Simulation summary

We ran r²SCAN+U on Mn2ClF3 (No. 44) and found that its max. AM spin splitting is 0.25 eV, its average altermagnetic spin splitting is 0.043 eV and its energy gain of the most stable altermagnetic configuration over the lowest non-altermagnetic one is 6.9 meV per magnetic atom.
We ran r²SCAN on ThRu3Si2 (P6/mmm) and found that its ρ_calc is 10.00 g/cm³, its energy relative to competing phases is 56 meV per atom, its cohesive energy is 6.47 eV atom⁻¹ and its density of states at the Fermi energy is 0.52 per eV per atom.
We ran HSE on MgS (magnesium monosulfide) (No. 136) and found that its calculated minimum direct band gap is 4.49 eV.
When Pb3CdCl8 (R-3m) is calculated with vdW-DF3-opt2, the ρ_calc is 4.87 g/cm³ and the energy relative to competing phases is 84 meV per atom.
As measured, Sc3PbB (Pm-3m) has a volume of 19.75 Å³/atom (diffraction). When Sc3PbB (scandium lead boride) (No. 221) is calculated with GGA-PBE, the cell volume per atom is 20.5 A^3/atom.
When Mn4Fe3ZnC2 (manganese iron zinc carbide) (No. 139) is calculated with r²SCAN, the magnetic moment is 2.02 μ_B/atom.
We ran r²SCAN+rVV10 on RbCo2TaS4 (rubidium cobalt tantalum sulfide) (No. 8) and found that its magnetic moment is 0.00 μ_B/atom.
We ran r²SCAN on CaCeF6 (calcium cerium fluoride) (No. 225) and found that its cell volume per atom is 21.6 A^3/atom.
We ran r²SCAN on Fe2Se3 (diiron triselenide) (No. 12) and found that its cell volume per atom is 26.1 A^3/atom.
We ran r²SCAN+rVV10 on Dy3Si2O6Cl5 (No. 12) and found that its ρ_calc is 4.46 g/cm³ and its energy relative to competing phases is 11 meV per atom.
We ran r²SCAN on ScTaO4 (P21) and found that its calculated minimum direct band gap is 3.72 eV.
When intermetallic LiCa2Tl (No. 225) is calculated with the RPA on formation and cohesion (on PBEsol's orbitals), the random-phase-approximation (RPA) formation energy is -0.29 eV atom⁻¹ and the cohesive energy in the random-phase approximation is 1.95 eV atom⁻¹.